Computed values

TaSn2S5Se, neutral vacant Sn site (VSn) in a sheet, 36-atom cell
functional: DFT-r2SCAN
density of states within about 0.4 eV of the Fermi energy: 0.073 states/eV per atom

indium oxide (space group C2/m)
functional: DFT-PBEsol
unit-cell parameter a: 13.62 Å
unit-cell parameter b: 3.312 Å
unit-cell edge length c: 8.317 Å
crystal density: 7.527 g/cc
average nearest-neighbor distance: 2.136 Å
interaxial angle β in the conventional cell: 101.6 deg
experiment: In2O3 (bcc, Ia-3): density 7.18 g/cm³

marcasite FeTe2 (space group Pnnm), (010) surface, 15.6 Å film
functional: DFT-PBE
remark: doubtful
WF: 4.73 eV

ordered CdSe0.5S0.25Te0.25 (space group Pm)
functional: DFT-PBEsol
remark: doubtful
hole effective mass (harmonic mean over directions): 0.145 m0

ordered W0.75Mo0.25 (space group R-3m), (0001)-oriented surface, 4.6 Å film
functional: DFT-PBEsol
WF: 4.05 eV

MoN (space group Amm2), under -3% of biaxial strain in the (10-10) plane
functional: DFT-PBE
density of states within about 0.4 eV of the Fermi energy: 0.515 states/eV per atom

ZrSeTe (space group P3m1)
functional: PBE+D3(BJ)
enthalpy of formation: -1.12 eV per atom

InAl5 (space group P2/m)
functional: MACE-MPA-0 (machine-learned potential)
volume: 18.1 Å^3/atom

B2 iron monoaluminide, (110)-oriented surface, 4.0 Å film
functional: MEAM (force field)
surface formation energy: 1.55 J/m²

Fe2Cu4PtNi (space group Amm2)
functional: DFT-PBEsol
magnetic moment per atom: 0.83 μ_B/atom

In3NPAs (space group P3m1)
functional: DFT-PBE
unit-cell parameter a: 4.046 Å
unit-cell edge length c: 10.06 Å

NaLi2C3 (space group Imm2)
functional: DFT-PBEsol
hole effective mass (harmonic mean over directions): 2.560 m0
modulus of rigidity (Hill average): 15.35 GPa
E_VRH: 39.57 GPa
highest phonon frequency at q = 0 for the cell used in the calculation: 1904 1/cm
alloy formation enthalpy from the Immm parent compounds LiC and NaC: 41.20 meV per atom
Poisson's ratio ν_H in the Hill approximation: 0.289

molybdenum disulfide, neutral vacant S site (VS) in a sheet, under -2.4% of biaxial strain in its plane, 36-atom cell
functional: DFT-HSE06
remark: doubtful
E_vac − E_VBM: 6.41 eV

ordered AgAl0.5In0.5Cl4 (space group P-1)
functional: DFT (LDA)
electron effective mass m*: 0.52 m0

Pd2SbHg (space group Fm-3m), neutral vacant Sb site (VSb), 32-atom cell, from the pure elements
functional: DFT (LDA)
remark: doubtful
defect formation enthalpy ΔH_f: 1.23 eV

B3 aluminum antimonide, (110)-oriented surface, 10.8 Å film
functional: DFT-r2SCAN
remark: doubtful: it includes the strain energy of another functional's geometry
surface formation energy: 0.66 J/m²

PtSn4 (space group Ccce), (110) surface, 8.3 Å film
functional: PW91
WF: 4.18 eV
experiment: PtSn4 (orthorhombic PtSn4, Ccce): work function 4.7 eV (film, (010) face, photoemission secondary electron cut-off)

WTaSe3Te (space group P3m1), neutral vacant Te site (VTe), 24-atom cell
functional: PBE+D3(BJ)
density of states within about 0.4 eV of the Fermi energy: 0.370 states/eV per atom

SrBe3O4 (space group P-62c), K atom occupying a Sr lattice site (KSr), 1 in 6
functional: DFT-PBEsol
remark: doubtful: it includes the strain energy of another functional's geometry
substitutional energy: 4.69 eV

MoSeTe (space group P6_3mc), two-dimensional (2D) nanosheet, 1 layer
functional: PBE+D3(BJ)
remark: doubtful
E_vac − E_VBM: 5.46 eV

lithium aluminate (space group P4_12_12), (001)-oriented surface, 4.7 Å film
functional: DFT-PBE
surface formation energy: 1.57 J/m²

AgGaSeTe (space group P3m1), (11-20)-oriented surface, 7.7 Å film
functional: PBE+D3(BJ)
EA: 4.25 eV

ordered GeS0.4Te0.6 (space group Cm)
functional: PET-MAD-S 1.6 (machine-learned potential)
volume: 25.5 Å^3/atom

LuNi2Si2 (space group I4/mmm), neutral vacant Ni site (VNi), under -1% of biaxial strain in the (001) plane, 25-atom cell, from the pure elements
functional: DFT-r2SCAN
remark: doubtful: it includes the strain energy of another functional's geometry
defect formation enthalpy ΔH_f: 1.57 eV

Zr2Ti3N5 (space group C2/m)
functional: DFT-PBE
density of states within about 0.4 eV of the Fermi energy: 0.416 states/eV per atom

CuRh2Se4 (space group Fd-3m)
functional: DFT-PBEsol
unit-cell parameter a: 10.22 Å
experiment: a = 10.263 Å (spinel)

SnPtS2Se2 (space group C2/m), two-dimensional (2D) nanosheet, 1 layer
functional: PET-MAD-S 1.6 (machine-learned potential)
remark: doubtful: it includes the strain energy of another functional's geometry
enthalpy of formation: -0.45 eV per atom

mercury sulfide (space group P3_221), Bi atom occupying a S lattice site (BiS), 1 in 12
functional: PBE+D3
remark: doubtful: it includes the strain energy of another functional's geometry
substitutional energy: 1.49 eV

MgSn2Pb2Se3Te2 (space group Cm)
functional: DFT-PBE
hole effective mass (harmonic mean over directions): 0.145 m0

ordered In0.75Ga0.25Se0.75S0.25 (space group P3m1)
functional: HSE06@PBE
calculated widest band gap in the vicinity of the Fermi level: 1.179 eV
calculated E_LUMO − E_HOMO: 1.179 eV

GaSbTe3 (space group R3m), two-dimensional (2D) nanosheet, 3 layers
functional: DFT (LDA)
energy of cleavage: 0.34 J/m²

LiBiCl4 (space group C2/m), two-dimensional (2D) nanosheet, 2 layers
functional: PBE0@PBE
E_vac − E_VBM: 8.49 eV